Crystal, Space group, System, Functional, Remark, Valence band maximum below the vacuum level [eV], lab value
MoSe3Te3W2, -, free-standing 2D crystal, GGA-PBE, doubtful, 5.0, -
ClKO3 phase II(11-20), "R3m, rhombohedral", film thickness 8.6 Å, HSE06@PBE, -, 7.5, -
cubic CdF2(111), -, film thickness 19.0 Å, PBE0@PBE, -, 10.4, "CdF2 (Fm-3m): ionisation energy = 11.7 eV (photoemission threshold, UPS)"
orthorhombic GeS, "Pnma, orthorhombic", "free-standing 2D crystal, 2 layers thick", DFT-LDA, -, 5.3, "GeS (orthorhombic layered, Pnma): ionisation energy = 5.74 eV (XPS)"
rhombohedral GaTe, "R3m, rhombohedral", "free-standing 2D crystal, 4 layers thick", PBE+D3(BJ), doubtful, 4.6, GaTe (C2/m): ionisation energy = 4.95 eV
orthorhombic Li2O3Si(110), "Cmc21, orthorhombic", film thickness 9.2 Å, r²SCAN, -, 7.1, -
In3PAsSb, Imm2, "(100) surface, 4.4 Å film", GGA-PBEsol, -, 4.7, -
2H-AsIn(10-10), -, film thickness 7.4 Å, PBEsol+D3, -, 4.9, AsIn (F-43m): ionisation energy = 5.42 eV
orthorhombic Al2GaP3(010), "Imm2, orthorhombic", film thickness 11.7 Å, r²SCAN, -, 5.8, -
Ge2STe, Cm, "(010) surface, 8.1 Å film", revPBE, -, 4.8, -
AsGa2InP2, -, "(100)-oriented slab, ~8 Å thick, indexed on the ordered crystal's axes, outermost As replaced by Sb", DFT-LDA, -, 5.1, -
monoclinic ordered Zr0.5Ti0.5O2(100), "C2/m, monoclinic", film thickness 10.1 Å, GGA-PBEsol, -, 6.0, -